DFT results

We ran DFT-r2SCAN on zinc blende tin monocarbide (space group F-43m, cubic) and found that its calculated lowest direct band-gap energy E_dir is 0.978 eV.

As measured, SnSe2 (P-3m1) has a smallest direct gap of 1.62 eV (CdI2 type, single crystal, 300 K, forbidden direct transitions, optical absorption edge). We ran PBE+D3(BJ) on CdI2-type tin(IV) selenide and found that its calculated lowest direct band-gap energy E_dir is 0.722 eV.

Experimentally, bulk LaH3 (Fm-3m) has an optical gap of 1.87 eV. We ran DFT-PBE on the (110) surface of LaH3 (space group Fm-3m) (9.8 Å film) and found that its calculated lowest direct band-gap energy E_dir is 0.739 eV.

When ordered InSe0.5S0.5 (100) (space group Pmn21, orthorhombic) (slab thickness = 4.1 Å) is calculated with DFT-PBE, the calculated lowest direct band-gap energy E_dir is 1.333 eV.

In the lab, bulk In2O3 (cubic, Ia-3) shows a band gap of 2.8 eV. We ran PBE0@PBE on corundum-type indium sesquioxide (0001) (slab thickness = 9.8 Å) and found that its calculated lowest direct band-gap energy E_dir is 3.348 eV.

When ordered Ge0.5Si0.5O2 (110) (space group I41md, tetragonal) (slab thickness = 6.5 Å) is calculated with DFT-PBE, the calculated lowest direct band-gap energy E_dir is 2.865 eV.

Measurements on bulk GaP (F-43m) find a smallest direct gap of 2.77 eV (298 K, spectroscopic ellipsometry). We ran HSE06@PBE on cubic gallium(III) phosphide (110) (slab thickness = 7.8 Å) and found that its calculated lowest direct band-gap energy E_dir is 2.566 eV.

We ran DFT (LDA) on a two-dimensional (2D) nanosheet of ordered SnS0.5Se0.5 (space group Pmc21, orthorhombic) (number of layers: 1) and found that its calculated lowest direct band-gap energy E_dir is 1.145 eV.

We ran HSE06@PBE on a two-dimensional (2D) nanosheet of ordered Cd0.5Zn0.5Cl2 (space group C2/m, monoclinic) (number of layers: 1) and found that its calculated lowest direct band-gap energy E_dir is 5.516 eV.

As measured, bulk Si3N4 (cubic spinel, Fd-3m) has a band gap of 4.8 eV (powder, soft X-ray absorption and emission spectroscopy). When β-trisilicon tetranitride (0001) (space group P63/m, hexagonal) (slab thickness = 7.3 Å) is calculated with PBE+D3(BJ), the calculated lowest direct band-gap energy E_dir is 1.874 eV.

Experimentally, bulk ZnSe0.5Te0.5 (alloy, F-43m) has a band gap of 2.12 eV. When the (11-20) surface of Zn2SeTe (space group R3m) (6.2 Å film) is calculated with DFT-PBEsol, the calculated lowest direct band-gap energy E_dir is 1.777 eV.

When a two-dimensional (2D) nanosheet of bulk Janus 3R-MoSSe (4 monolayers) is calculated with HSE03 (remark: doubtful: the step to a band edge, which was taken from another method's bands, may not hold here), the calculated lowest direct band-gap energy E_dir is 0.518 eV.

When bulk HfO2 (phase not stated) is measured, the smallest direct gap is 5.9 eV. When the (001) surface of rutile HfO2 (space group P42/mnm) (6.4 Å film) is calculated with DFT (LDA), the calculated lowest direct band-gap energy E_dir is 4.157 eV.

We ran DFT-PBEsol on ordered Cd0.5Zn0.5Te (110) (space group I-42d, tetragonal) (slab thickness = 6.7 Å) and found that its calculated lowest direct band-gap energy E_dir is 1.657 eV.

When ordered Sc0.5In0.5N (110) (space group P4/mmm, tetragonal) (slab thickness = 9.1 Å) is calculated with DFT-HSE06, the calculated lowest direct band-gap energy E_dir is 1.628 eV.

We ran PBE0@PBE on ordered Sn0.5Ge0.5O2 (100) (space group P-421m, tetragonal) (slab thickness = 6.9 Å) and found that its calculated lowest direct band-gap energy E_dir is 4.131 eV.

When Cd2PI (space group R3m, rhombohedral) is calculated with HSE06@PBE, the calculated lowest direct band-gap energy E_dir is 0.832 eV.

When a two-dimensional (2D) nanosheet of ordered Hf0.75Zr0.25S2 (space group P-3m1, trigonal) (2 monolayers) is calculated with WC, the calculated lowest direct band-gap energy E_dir is 0.978 eV.

We ran DFT (LDA) on SnGe2S3 (11-20) (space group P3m1, trigonal) (slab thickness = 7.7 Å) and found that its calculated lowest direct band-gap energy E_dir is 0.979 eV.

Experimentally, ZnSe (P63mc) has a band gap of 2.83 eV (wurtzite, 300 K, direct). We ran HSE06@PBE on wurtzite zinc(II) selenide (space group P63mc, hexagonal) and found that its calculated lowest direct band-gap energy E_dir is 2.422 eV.

In experiments on bulk AlP (cubic, F-43m), the smallest direct gap is 3.6 eV (4.2 K, at Γ point). When the (110) surface of zinc-blende AlP (space group F-43m) (17.5 Å film) is calculated with GLLB-SC, the calculated lowest direct band-gap energy E_dir is 2.766 eV.

We ran HSE06@PBE on MoSTe (space group R3m) and found that its calculated lowest direct band-gap energy E_dir is 1.884 eV.

We ran DFT-PBEsol on the (010) surface of InGaAl2S6 (space group Cm) (5.5 Å film) and found that its calculated lowest direct band-gap energy E_dir is 1.863 eV.

When WSeTe (space group P63mc, hexagonal) is calculated with DFT-PBE, the calculated lowest direct band-gap energy E_dir is 1.393 eV.